Calculated properties

crystal & symmetry & system & theory & remark & average volume per atom [Å³ per atom] & experimental value \\
\hline
tin antimonide Sn$_3$Sb & I$\bar{4}$2d & - & rMS-RPBEl & - & 27.8 & - \\
ScZn3AlO6 & R3m & - & rigid-ion Morse (force field) & - & 11.0 & - \\
Au$_3$NbS$_2$Se$_2$ & Cmm2 & - & PET-OMat-S (machine-learned potential) & - & 28.0 & - \\
MgBeHg2Te4 & P3m1 & - & r²SCAN0 & - & 31.2 & - \\
yttrium aluminum tantalum oxide YAlTa$_2$O$_8$ & P2 & - & r2SCAN & - & 11.5 & - \\
tantalum zirconium titanium oxide TaZrTi$_2$O$_8$ & P422 & - & LAK & - & 10.6 & - \\
MnP-type PdSn & - & under uniaxial strain of -0.75% in the [100] direction & r2SCAN & - & 19.5 & unstrained PdSn (Pnma): volume = 18.74 Å³/atom (diffraction) \\
intermetallic Zr$_2$FeIr & P4/mmm & ferromagnetic alignment & LDA & - & 16.1 & - \\
intermetallic BaCaPb & P4/nmm & - & r2SCAN & - & 39.8 & - \\
intermetallic Ag$_4$Cu$_3$Al & I4/mmm & under uniaxial strain of +2.4% in the [001] direction & EAM (force field) & - & 15.4 & - \\
magnesium silver tin selenide MgAg$_2$SnSe$_4$ & I$\bar{4}$ & - & HSE06 & - & 27.6 & - \\
rubidium mercury scandium telluride RbHg$_2$ScTe$_4$ & I222 & - & PBEsol & - & 36.9 & - \\
intermetallic Ti$_3$Pb & Cmcm & - & HSE06 & - & 18.2 & - \\
strontium tin antimonide SrSn$_2$Sb$_2$ & R$\bar{3}$m & - & LDA & - & 30.8 & - \\
WOCl2 & C2/m & at 1.5 GPa & r²SCAN+rVV10 & - & 18.2 & - \\
Sr$_4$SeTe$_3$ & Cmmm & - & vdW-DF-cx & - & 34.8 & - \\
Ta & Fm-3m & - & optB88-vdW & - & 18.7 & Ta (P-421m): volume = 18.41 Å³/atom (diffraction) \\
delafossite LaCuO2 & R-3m & - & PBEsol & - & 17.7 & volume = 18.10 Å³/atom (diffraction) \\
intermetallic WMoPt$_2$ & P4/mmm & - & LDA & - & 14.7 & - \\
PdO$_2$F$_2$ & P$\bar{1}$ & - & rev-vdW-DF2 & - & 12.8 & - \\
Mg$_2$Hg$_2$S$_3$Se & C2/m & - & SevenNet-0 (machine-learned potential) & - & 21.0 & - \\
intermetallic RhCuAl$_4$ & C2/m & - & MACE-MPA-0 (machine-learned potential) & - & 14.2 & - \\
Li$_2$SnSe$_2$Te & Cmc2$_1$ & 0.5 GPa & PET-OMat-S (machine-learned potential) & - & 28.0 & - \\
intermetallic PtCuAl & Imma & 5 GPa & EAM (force field) & doubtful: it relaxed to a cell whose proportions differ from the given one's by over 8% & 13.2 & - \\
Cu$_2$GeO$_3$ & Imm2 & - & PBEsol & - & 11.7 & - \\
Hf2OCl5 & I4/mmm & +2% biaxial strain in the (001) plane & PBEsol & - & 27.8 & - \\
GaB$_2$As$_2$Sb & Imm2 & (100) in-plane biaxial strain of +0.5% & PET-OMat-S (machine-learned potential) & - & 18.3 & - \\
Ta3Zr2CN4 & P3m1 & - & HSE12s & - & 11.3 & - \\
InAl$_3$Sb$_3$As & P3m1 & - & SCAN+rVV10 & - & 28.7 & - \\
intermetallic Nb$_8$Co & I4/mmm & - & GFN1-xTB (tight binding) & - & 18.2 & - \\
MgSn5Se6 & C2/m & - & HSE06 & - & 26.4 & - \\
intermetallic Ti$_2$CrMo & P4/mmm & - & r2SCAN & - & 15.5 & - \\